Calculated properties

Within DFT-r2SCAN, Ra2PbF6 in I4/mmm is found to have a high-frequency dielectric constant of 2.58.
Within r²SCAN, at 300 K with vibrations, Y2Co3Al9 in Cmcm is found to have a r2SCAN volume at 300 K including vibrational effects of 15.69 Å3/atom. When Y2Co3Al9 (Cmcm) is measured, the volume is 15.83 Å³/atom (diffraction).
Sr4Re7O28Cl in P1 was studied in DFT-r2SCAN, where its density ρ equals 4.60 g/cm³, its energy relative to competing phases equals 18 meV/atom and its cohesive energy equals 5.72 eV/atom.
NiCuSb2 in P-3m1 was studied in DFT-r2SCAN, where its computed bandgap energy equals 0.00 eV.
CuSi2P3 in Imm2 was studied in DFT-HSE06, where its computed Eg (direct) equals 0.29 eV and its density ρ equals 3.28 g/cm³.
Nb2In7C in R-3m was studied in DFT-r2SCAN, where its mean atomic volume equals 21.9 Å3/atom.
LaRh2Ga2 in P4/nmm was studied in r²SCAN+rVV10, where its density ρ equals 8.64 g/cm³, its energy relative to competing phases equals 14 meV/atom, its cohesive energy equals 5.27 eV/atom and its electronic density of states at the Fermi level N(EF) equals 0.46 per eV per atom.
Ga3SbO7 in R-3c was studied in DFT-r2SCAN, where its density ρ equals 6.01 g/cm³, its energy relative to competing phases equals 134 meV/atom and its cohesive energy equals 4.61 eV/atom.
magnesium aluminate spinel in Fd-3m was studied in DFT-r2SCAN, where its density ρ equals 3.58 g/cm³, its energy relative to competing phases equals -41 meV/atom and its cohesive energy equals 6.15 eV/atom. As measured, it has a density of 3.58 g/cm³ (spinel) and a cohesive energy of 6.101 eV per atom.
Within r²SCAN+rVV10, RbTl3Br4 in Pm-3m is found to have a formation energy of -1.19 eV/atom.
ErCoSi2 in I4_1/amd was studied in r²SCAN+rVV10, where its highest Drude plasma frequency along any direction equals 5.33 eV and its range of the plasma energy ħω_p over all directions (highest minus lowest) equals 3.20 eV.
Within r²SCAN+rVV10, SrLaCrS4 in I4mm is found to have a VB1–VB2 splitting at the VBM of 0.00 eV, a minimum energy separation to the next conduction band for states near the CBM of 0.14 eV and a smallest energy separation to the next band among states near the valence band maximum of 0.00 eV.
ZrIBr in Pnma was studied in r²SCAN+rVV10, where its magnetic moment per atom equals 0.00 μ_B/atom.
Within DFT-r2SCAN, Pd3InPbSe2 in R-3m is found to have a mean atomic volume of 20.9 Å3/atom.
Within DFT-PBEsol, Ca2Mg4Zn5 in Ibam is found to have a magnetic moment per atom of 0.00 μ_B/atom.
Cs2TeSe2 in Imm2 (start: r²SCAN) was studied in G0W0@r²SCAN, where its smallest vertical quasi-particle gap at the G₀W₀ level with an r²SCAN reference equals 1.90 eV and its energy of the minimum direct gap above Eg in r²SCAN-based G₀W₀ equals 0.04 eV.
Within DFT-HSE06, K2SrZnBi2 in I-4m2 is found to have a magnetic moment per atom of 0.00 μ_B/atom.
Within DFT-r2SCAN, Be2SiS4 in I-42m is found to have a mean atomic volume of 17.1 Å3/atom.
Cs2CdTiSe4 in Fddd was studied in DFT-r2SCAN, where its density ρ equals 4.20 g/cm³, its energy relative to competing phases equals -18 meV/atom and its cohesive energy equals 3.49 eV/atom.
TlGaSn2Se6 in P1 was studied in r²SCAN+rVV10, where its magnetic moment per atom equals 0.00 μ_B/atom.
YRh3Ga2 in Imma was studied in r²SCAN+rVV10, where its magnetic moment per atom equals 0.00 μ_B/atom.
Within DFT-r2SCAN, Ga2AsSeBr in Pmn21 is found to have an electron band mass of 0.24 m_e.
SrCu4P2 in R-3m was studied in r²SCAN, from the optical spectrum, where its plasma frequency of the conduction electrons equals 2.94 eV.
K2NaBN2 in C2/m was studied in DFT-HSE06, where its magnetic moment per atom equals 0.00 μ_B/atom.